chalcopyrite AlAgSe$_{2}$, O substituting for Se, 1 in every 16 substituted | TPSS | computed widest gap near the Fermi level 1.374 eV | computed gap between filled and empty levels 1.374 eV; vs expt.: undoped AlAgSe2 (I-42d): band gap 2.7 eV (powder, diffuse reflectance)
MgCd3Te4 in Pmm2 | r2SCAN+D3(BJ) | computed widest gap near the Fermi level 1.653 eV | computed gap between filled and empty levels 1.653 eV
HPb$_{2}$PF$_{10}$ in P$\bar{1}$, triclinic, Sb substituting for Pb, 1 in every 4 substituted | HSE06 | computed widest gap near the Fermi level 3.789 eV | computed gap between filled and empty levels 2.397 eV | net spin moment of the cell 1 μB
K2NiBr5 in I4mm, Se substituting for Br (5-fold site), 1 in 20 | r2SCAN | computed widest gap near the Fermi level 0.320 eV | computed gap between filled and empty levels 0.100 eV
FeSi4P4 in P1, Ru substituting for Fe, 1 in 4 | HSE06 | computed widest gap near the Fermi level 1.985 eV | computed gap between filled and empty levels 1.985 eV; vs expt.: undoped FeSi4P4 (P1): band gap 1.18 eV (powder, diffuse reflectance)
stannite-type CdCu$_{2}$GeTe$_{4}$, Y substituting for Cd, 1 in every 4 substituted | TPSSh | computed widest gap near the Fermi level 0.213 eV | computed gap between filled and empty levels 0.000 eV
Zr$_{3}$HfO$_{8}$ in Cm, monoclinic, neutral Zr vacancy (site 3 of 3), periodic cell with 36 atoms | HISS (remark: doubtful) | computed widest gap near the Fermi level 2.555 eV
Cu$_{2}$GeO$_{3}$ in Cc, monoclinic | HSE06 | computed widest gap near the Fermi level 1.691 eV | computed gap between filled and empty levels 1.691 eV
CsCOF$_{3}$ in P2$_{1}$/c, monoclinic, neutral F vacancy (2-fold site), periodic cell with 24 atoms | DD-r2SCANH | computed widest gap near the Fermi level 7.293 eV | computed gap between filled and empty levels 7.293 eV | net spin moment of the cell 1 μB | largest spin moment on one atom 0.364 μB
Mg2SnSiN4 in P2221, neutral Si vacancy, 32-atom cell | HSE06 (remark: doubtful: two programs disagree under PBEsol) | computed widest gap near the Fermi level 1.254 eV | net spin moment of the cell 4 μB
Ga2Al2TeSe3 in P3m1, neutral Se vacancy (site 2 of 6), 48-atom cell | HSE06+D3(BJ) | computed widest gap near the Fermi level 0.738 eV | computed gap between filled and empty levels 0.738 eV
ZrTi2Sn2S10 in P3m1 | DD-RSH-CAM+SOC | computed widest gap near the Fermi level 1.377 eV | computed gap between filled and empty levels 1.377 eV
β-GaSe in P6$_{3}$/mmc, hexagonal, Li substituting for Ga, 1 in every 16 substituted | HSE06+D3(BJ) | computed widest gap near the Fermi level 0.794 eV; vs expt.: undoped GaSe (P63/mmc): band gap 2.0 eV
orthorhombic ZnSiN$_{2}$ in Pna2$_{1}$, orthorhombic, As substituting for N (site 2 of 2), 1 in every 16 substituted | HSE06 | computed widest gap near the Fermi level 3.380 eV | computed gap between filled and empty levels 3.380 eV
rhombohedral KNbO3 in R3m | B3PW91 | computed widest gap near the Fermi level 3.995 eV | computed gap between filled and empty levels 3.995 eV
In3Ga4P7 in R3m, Al substituting for Ga (site 4 of 4), 1 in 12 | HSE06 | computed widest gap near the Fermi level 1.690 eV | computed gap between filled and empty levels 1.690 eV
Zr$_{3}$GeO$_{8}$ in I$\bar{4}$2m, tetragonal, Sr substituting for Zr (8-fold site), 1 in every 6 substituted | r2SCAN+D3(BJ)-ATM | computed widest gap near the Fermi level 4.272 eV | computed gap between filled and empty levels 0.096 eV
Al$_{2}$In$_{2}$NP$_{3}$ in Pmm2, orthorhombic, C substituting for P (site 1 of 2), 1 in every 12 substituted | HSE06 (remark: doubtful) | computed widest gap near the Fermi level 0.584 eV | net spin moment of the cell 0.500 μB | largest spin moment on one atom 0.052 μB
chalcopyrite MgSiP2 in I-42d, Ge substituting for P, 1 in 20 | HSE06 | computed widest gap near the Fermi level 1.098 eV | computed gap between filled and empty levels 1.098 eV | net spin moment of the cell 1 μB | largest spin moment on one atom 0.291 μB; vs expt.: undoped MgSiP2 (chalcopyrite, I-42d): band gap 2.34 eV (UV-vis-NIR transmittance)
CaSbO4 in P-1, Cl substituting for O (site 2 of 4), 1 in 16 | HSE06 | computed widest gap near the Fermi level 1.473 eV | computed gap between filled and empty levels 1.361 eV | net spin moment of the cell 1 μB | largest spin moment on one atom 0.164 μB
Pb$_{5}$Mg$_{2}$S$_{7}$ in C2/m, monoclinic | HSE06 | computed widest gap near the Fermi level 0.573 eV | computed gap between filled and empty levels 0.573 eV
Cd$_{2}$SSe in P$\bar{1}$, triclinic, neutral S vacancy (site 1 of 2), periodic cell with 36 atoms | HSE06 | computed widest gap near the Fermi level 0.650 eV | computed gap between filled and empty levels 0.000 eV
paraelectric SbSI in Pnma, neutral I vacancy, 24-atom cell | r2SCAN+rVV10 | computed widest gap near the Fermi level 1.050 eV | computed gap between filled and empty levels 0.000 eV; vs expt.: undoped SbSI (paraelectric orthorhombic Pnma): band gap 1.89 eV (single crystal, 300 K, optical absorption spectroscopy)
ScSi$_{2}$TaO$_{8}$ in I$\bar{4}$, tetragonal | PBEsol | computed widest gap near the Fermi level 3.595 eV | computed gap between filled and empty levels 3.595 eV
GaInN$_{2}$ in Amm2, orthorhombic, Pb substituting for In (site 2 of 3), 1 in every 8 substituted | HSE06 | computed widest gap near the Fermi level 0.896 eV | computed gap between filled and empty levels 0.000 eV; vs expt.: In0.5Ga0.5N (alloy, wurtzite, P63mc): band gap 1.75 eV (film, 295 K, optical absorption)
Si$_{6}$C$_{5}$Ge in C222, orthorhombic, neutral Si vacancy (3-fold site), periodic cell with 48 atoms | HSE06 (remark: doubtful: the cell isn't fully relaxed) | computed widest gap near the Fermi level 1.123 eV | computed gap between filled and empty levels 1.123 eV
RbBC$_{4}$N$_{4}$ in I4$_{1}$/a, tetragonal, Si substituting for B, 1 in every 4 substituted | HSE06 | computed widest gap near the Fermi level 4.457 eV | computed gap between filled and empty levels 1.730 eV | net spin moment of the cell 1 μB | largest spin moment on one atom 0.130 μB
Li$_{3}$Cs$_{3}$As$_{2}$ in R$\bar{3}$m, rhombohedral | DD-r2SCANH | computed widest gap near the Fermi level 2.314 eV | computed gap between filled and empty levels 2.314 eV
CsKIn2I4 in P2/m, neutral K-on-In antisite (site 2 of 2), 32-atom cell | HSE06 | computed widest gap near the Fermi level 3.080 eV | computed gap between filled and empty levels 3.080 eV
HfBaAs$_{2}$O$_{8}$ in P$\bar{3}$, trigonal, Bi substituting for As, 1 in every 6 substituted | PBEsol | computed widest gap near the Fermi level 2.095 eV | computed gap between filled and empty levels 1.835 eV
K$_{2}$P$_{3}$ in Fddd, orthorhombic | LDA | computed widest gap near the Fermi level 0.860 eV | computed gap between filled and empty levels 0.860 eV
Al$_{3}$GaPAs$_{3}$ in P3m1, trigonal | MS-B86bl | computed widest gap near the Fermi level 1.578 eV | computed gap between filled and empty levels 1.578 eV